Simulation summary

* orthorhombic CdHgSeTe (space group Pmm2): PBE energy relative to the I-4m2 structure -5.91 meV/atom
* monoclinic WRu3O8 (space group P2/m): PET-MAD-S 1.6 (machine-learned potential) volume 10.7 Å³ per atom
* HfSnS4, 2D form, at the lattice parameters of TiSnS4: r²SCAN theoretical band gap 0.54 eV
* orthorhombic W2MoO9 (space group Cmmm), -1% strain applied along the [100] axis: PBE (remark: doubtful: the gap is so narrow that the bands may be inverted) mean electron mass 0.23 electron masses
* tetragonal La2CoSnO6 (space group P4/mmm): vdW-DF-C09 (remark: doubtful) largest spin moment on one atom 0.539 μB
* rhombohedral Ta3WC4 (space group R-3m), under 10 GPa: PBE+rVV10L theoretical band gap 0.00 eV
* α-Ga2O3 (space group R-3c), -1% biaxial strain in the (0001) plane: PBE hole mass (harmonic mean over directions) 1.367 m_e, energy relative to the unstrained cell 2.958 meV/atom, mean in-plane stress, positive in tension -4.425 GPa
* rock-salt TiC (space group Fm-3m), under 9 GPa: r²SCAN lattice constant a 4.287 Å, density 5.050 g/cm³, mean distance to the nearest neighbour 2.143 Å, shortest distance from Ti to its first shell of neighbours 2.143 Å, longest distance from Ti to its first shell of neighbours 2.143 Å, change in volume -3.185 % [measured: TiC (Fm-3m) at ambient pressure: a = 4.32 Å; TiC (cubic, Fm-3m) at ambient pressure: density 4.92 g/cm³ (theoretical)]
* trigonal InB5N4P2 (space group P3m1): PBE+D3(BJ) volume 11.3 Å³ per atom
* hexagonal TaPdGe (space group P-62m): PET-OMAD-S (machine-learned potential) energy of formation -0.43 eV per atom
* monoclinic MnI2 (space group C2/m), +1.6% strain applied along the [010] axis: rev-vdW-DF2 net moment 0.00 μB per atom
* rhombohedral CuBi (space group R-3m), at the lattice parameters of CuIn: r²SCAN mean distance to the nearest neighbour 2.767 Å, mean distance from the Bi site to its 12 nearest neighbours 2.950 Å